| crystal | space group | case | method | theoretical band gap [eV] | measured |
|---|---|---|---|---|---|
| gamma-InSe | R3m | +2.25% shear strain between [1-100] and [11-20] | HSE06+D3 | 1.21 | unstrained InSe (R3m): band gap 1.35 eV (at an unstated temperature, from exciton peaks in transmission) |
| CuRh5 | P4/mmm, no. 123 | P = 16 GPa | HISS | 0.00 | - |
| TiV3C4 | Cmmm, no. 65 | - | rev-vdW-DF2 | 0.00 | - |
| Pb2BaF6 | Immm, no. 71 | P = 7.5 GPa | r²SCAN0 | 6.63 | - |